DFT results

TiTaCo2 (Pmm2, no. 25) by TPSS -> D(E) averaged from about 0.2 eV below to about 0.2 eV above EF 0.968 states/eV per atom, average Fermi velocity 2.623 10⁵ m/s
Fe2CuNi5 (Pmmm, no. 47), biaxially strained by +1% in the (001) plane by RPBE -> D(E) averaged from about 0.2 eV below to about 0.2 eV above EF 0.735 states/eV per atom, spin polarisation near the Fermi level -52.75 %, largest atomic spin magnetic moment 2.956 Bohr magnetons
rock salt HfB by DFT (PBEsol) -> D(E) averaged from about 0.2 eV below to about 0.2 eV above EF 0.545 states/eV per atom, average Fermi velocity 6.838 10⁵ m/s, Hill shear modulus 92.91 GPa, Hill-averaged Young's modulus 238.3 GPa, elastic stiffness constant C11 426.2 GPa, elastic stiffness constant C12 60.46 GPa
TiSnS2Se2, sheet by r2SCAN meta-GGA -> D(E) averaged from about 0.2 eV below to about 0.2 eV above EF 0.117 states/eV per atom
FeB (Pnma, no. 62), -4.5% strain along the [100] axis, no transverse cell relaxation by DFT (PBE) -> D(E) averaged from about 0.2 eV below to about 0.2 eV above EF 0.781 states/eV per atom, spin polarisation near the Fermi level -80.88 %, largest atomic spin magnetic moment 1.103 Bohr magnetons; vs experiment: unstrained FeB (Pnma): ordered moment 1.1 μB (for Fe, 4 K, magnetisation)
AuNiPdGe (P3m1) by DFT (PBEsol) -> D(E) averaged from about 0.2 eV below to about 0.2 eV above EF 0.623 states/eV per atom
hcp Al (P63/mmc, no. 194), P = 4.5 GPa by AM05 -> D(E) averaged from about 0.2 eV below to about 0.2 eV above EF 0.407 states/eV per atom, average Fermi velocity 14.40 10⁵ m/s
PdNiSi2 (Pmn21, no. 31), [001] axis strained uniaxially by +1% by r2SCAN meta-GGA (remark: doubtful) -> D(E) averaged from about 0.2 eV below to about 0.2 eV above EF 0.235 states/eV per atom
Zn2SeTe, sheet by r2SCAN+rVV10 -> D(E) averaged from about 0.2 eV below to about 0.2 eV above EF 0.247 states/eV per atom
TiMo7 (P2/m, no. 10) by r2SCAN meta-GGA -> D(E) averaged from about 0.2 eV below to about 0.2 eV above EF 0.513 states/eV per atom
PtNi3Ge2Si2 (P4mm, no. 99), biaxially strained by -2% in the (001) plane by DFT (PBEsol) -> D(E) averaged from about 0.2 eV below to about 0.2 eV above EF 0.324 states/eV per atom
Ge4SnC3 (P3m1, no. 156), ε_biax = +1.5% in the (0001) plane, all other strains zero by DFT (PBE) -> D(E) averaged from about 0.2 eV below to about 0.2 eV above EF 0.211 states/eV per atom, total energy per atom referenced to zero strain 4.801 meV/atom, mean in-plane stress σ∥ (positive = tensile) 3.232 GPa
CdCuO2 (P3m1, no. 156), [0001] axis strained uniaxially by +1.6% by DFT (PBEsol) (remark: doubtful) -> D(E) averaged from about 0.2 eV below to about 0.2 eV above EF 0.643 states/eV per atom, largest atomic spin magnetic moment 0.456 Bohr magnetons
Li2Cl3 (R-3c, no. 167) by WC -> D(E) averaged from about 0.2 eV below to about 0.2 eV above EF 1.113 states/eV per atom
VFeCoGe (F-43m), -0.75% uniaxial strain along [111] by LAK (remark: doubtful) -> D(E) averaged from about 0.2 eV below to about 0.2 eV above EF 0.337 states/eV per atom, average Fermi velocity 2.270 10⁵ m/s, spin polarisation near the Fermi level 22.99 %, largest atomic spin magnetic moment 1.572 Bohr magnetons
Fe (Fm-3m, no. 225) by DFT (PBE) (remark: doubtful) -> D(E) averaged from about 0.2 eV below to about 0.2 eV above EF 1.728 states/eV per atom, average Fermi velocity 3.589 10⁵ m/s, Hill shear modulus 170.0 GPa, Hill-averaged Young's modulus 425.9 GPa, elastic stiffness constant C11 422.5 GPa, elastic stiffness constant C12 218.9 GPa; vs experiment: Fe (bcc, Im-3m): Young's modulus 197 GPa; Fe (α, Im-3m): shear modulus 81.4 GPa
WNb2CrN4 (P-3m1, no. 164) by revPBE (remark: not the ground state) -> D(E) averaged from about 0.2 eV below to about 0.2 eV above EF 0.362 states/eV per atom, spin polarisation near the Fermi level 4.60 %, largest atomic spin magnetic moment 1.162 Bohr magnetons
TaVS5 (I4mm, no. 107) by DFT (PBE) -> D(E) averaged from about 0.2 eV below to about 0.2 eV above EF 0.585 states/eV per atom
AuBSe2 (P3m1, no. 156) by WC -> D(E) averaged from about 0.2 eV below to about 0.2 eV above EF 0.256 states/eV per atom
Ga2Al2NSb3 (Pm, no. 6) by DFT (PBEsol) -> D(E) averaged from about 0.2 eV below to about 0.2 eV above EF 0.219 states/eV per atom
Mo4IrPt2Ag (Pmm2, no. 25) by r2SCAN meta-GGA -> D(E) averaged from about 0.2 eV below to about 0.2 eV above EF 0.621 states/eV per atom
Cd2SeTe (R-3m) by PBEsol+D3 -> D(E) averaged from about 0.2 eV below to about 0.2 eV above EF 0.367 states/eV per atom, average Fermi velocity 4.443 10⁵ m/s
ordered Nb0.8Ta0.2N (P-6m2, no. 187), +2% strain along the [0001] axis, no transverse cell relaxation by DFT (PBEsol) -> D(E) averaged from about 0.2 eV below to about 0.2 eV above EF 0.083 states/eV per atom, total energy per atom referenced to zero strain 10.17 meV/atom, uniaxial normal stress (compression negative) 15.49 GPa
TaWO4 (P-6m2), -0.75% biaxial strain in the (0001) plane by DFT (PBEsol) -> D(E) averaged from about 0.2 eV below to about 0.2 eV above EF 0.493 states/eV per atom
PbSnNb2O6 (P4/mmm, no. 123) by DFT (PBE) -> D(E) averaged from about 0.2 eV below to about 0.2 eV above EF 0.409 states/eV per atom
Ni3Ag3Sn2 (Pmm2) by SCAN -> D(E) averaged from about 0.2 eV below to about 0.2 eV above EF 0.596 states/eV per atom
VNbCN (P3m1, no. 156), ε_biax = +3% in the (11-20) plane, all other strains zero by DFT (PBEsol) -> D(E) averaged from about 0.2 eV below to about 0.2 eV above EF 0.539 states/eV per atom, average Fermi velocity 3.300 10⁵ m/s
gamma-TiH (P42/mmc, no. 131), biaxially strained by +1.5% in the (001) plane by DFT (PBE) -> D(E) averaged from about 0.2 eV below to about 0.2 eV above EF 0.599 states/eV per atom, average Fermi velocity 2.455 10⁵ m/s, total energy per atom referenced to zero strain 2.487 meV/atom, mean in-plane stress σ∥ (positive = tensile) 2.661 GPa
ZrCuHg2 (F-43m, no. 216), biaxially strained by +3% in the (001) plane by DFT (PBE) -> D(E) averaged from about 0.2 eV below to about 0.2 eV above EF 0.442 states/eV per atom, average Fermi velocity 5.211 10⁵ m/s, total energy per atom referenced to zero strain 5.112 meV/atom, mean in-plane stress σ∥ (positive = tensile) 1.737 GPa
ordered Sn0.5Si1.5GeC (Cmm2, no. 35) by GFN1-xTB (tight binding) -> D(E) averaged from about 0.2 eV below to about 0.2 eV above EF 0.264 states/eV per atom, Hill shear modulus 47.43 GPa, Hill-averaged Young's modulus 125.9 GPa, Poisson's ratio (Voigt–Reuss–Hill average) 0.327, vL (polycrystal) 6.235 km s⁻¹, aggregate shear-wave velocity VS 3.163 km s⁻¹
Cd3BN3 (P4/mmm, no. 123), [100] axis strained uniaxially by -1% by rev-vdW-DF2 -> D(E) averaged from about 0.2 eV below to about 0.2 eV above EF 0.081 states/eV per atom
CoAl (R-3m), on the lattice of AgAl by DFT (PBE) -> D(E) averaged from about 0.2 eV below to about 0.2 eV above EF 0.925 states/eV per atom, spin polarisation near the Fermi level -52.86 %, largest atomic spin magnetic moment 1.695 Bohr magnetons, isotropically averaged Drude plasma energy 5.152 eV, in-plane Drude plasma frequency 5.087 eV, Drude plasma frequency for light polarized along c 5.278 eV